Calculated properties

Formula  Symmetry  System  Theory  Remark  Calculated band gap Eg [eV]  lab value
PbSi2C2Sn  P3m1  -  GGA-PBEsol  -  0.00  -
Fe2PCl  P4mm  +2% uniaxial strain along [110], other dimensions held  r2SCAN+rVV10  -  0.00  -
GeSiO4  Cmmm  +1% uniaxial strain along [100]  mBJ  -  4.72  -
tungsten diphosphide  C2/m  -  r2SCAN+rVV10  -  0.00  WP2 (Cmc21): band gap 0 eV (a metal, no gap)
Se5S  P1  +2% uniaxial strain along [001], other dimensions held  GW (G0W0@PBE)  -  1.68  -
tantalum platinum sulfide TaPt4S10  C2/m  -3% biaxial strain in the (100) plane  PBE+D3(BJ)  -  0.00  -
lithium tin nitride Li2SnN2  P-3m1  -  GGA-PBE  -  1.86  -
ordered In0.5Al1.5O3  R3  -1.2% biaxial strain in the (0001) plane  HSE06@PBE  -  5.59  -
BiOF  R-3m  -2.4% biaxial strain in the (0001) plane  GW (G0W0@PBE)  -  3.97  unstrained BiOF (P4/nmm): band gap 3.4 eV
cubic lanthanum aluminate  Pm-3m  -0.8% uniaxial strain along [111]  SCAN  -  3.99  unstrained LaAlO3 (perovskite): band gap 5.6 eV (d-state bandgap)
BiCrO3  P4mm  -  GGA-PBEsol  not the ground state  0.00  BiCrO3 (monoclinic distorted perovskite, C2/c): band gap 1.4 eV (powder, soft X-ray emission and absorption)
B5AlN6  R3  +1% uniaxial strain along [0001]  GLLB-SC  -  7.91  -
Rb2CaH2Cl2  P4/mmm  -  HSE06@PBE  -  4.96  -
ZrTa4C5  C2/m  -  r²SCAN  -  0.00  -
ordered ScGa0.5Al0.5O3  R3  -  GGA-PBE  -  4.37  -
CSi2  C2/m  -1.6% biaxial strain in the (100) plane  GFN1-xTB (tight binding)  -  0.00  -
cubic barium titanate  Pm-3m  -  HSE  -  3.13  band gap 3.41 eV (thermal gap from high-temperature equilibrium conductivity (above 600 C), conductivity minimum vs PO2)
manganese nickel fluoride MnNiF4  Cmmm  -  GGA-PBEsol  -  0.52  -
ordered PbGe0.75Sn0.25  P3m1  -  GGA-PBEsol  -  0.00  -
Na3AlGeSe  Ima2  -  HSE06@PBE  -  0.92  -
hexagonal InGaO3  -  -  HSEsol  -  3.14  InGaO3 (β-Ga2O3 type, C2/m): band gap 3.3 eV (approximate)
gallium aluminum arsenide Ga2AlAs3  Imm2  +1.6% biaxial strain in the (001) plane, other dimensions held  GGA-PBE  -  0.60  -
InGaSeTe  Ima2  -0.75% biaxial strain in the (001) plane  GGA-PBE  -  0.00  -
ordered Zr0.5Hf0.5O2  P-4m2  -  RPBE  -  4.28  -
cesium hydrogen sulfate  P2_1/c  -1.6% uniaxial strain along [100]  HSE06@PBE  -  7.58  -
MoSiC2  P-4m2  -  SCAN  -  0.00  -
α-quartz SiO2  P3121  +1% biaxial strain in the (11-20) plane  HSE03  -  7.19  unstrained SiO2 (quartz, P3121): band gap 9.0 eV (approximate)
Y2AgGa  P4/mmm  at 6 GPa  LAK  -  0.00  -
ordered Mg0.25Zn0.75O  P3m1  +1.5% uniaxial strain along [0001]  PBEsol0  -  3.50  Mg0.25Zn0.75O (alloy, P63mc): band gap 3.83 eV (film, optical absorption)
ordered InSe0.75S0.25  P3m1  +4.5% shear strain between [11-20] and [0001]  r2SCAN+D3(BJ)  -  0.92  -
Sc5YN6  P2/m  -  HSE03  -  0.67  -
iron scandium oxide FeScO3  R32  on the lattice of FeGaO3  GGA-PBEsol  -  0.70  -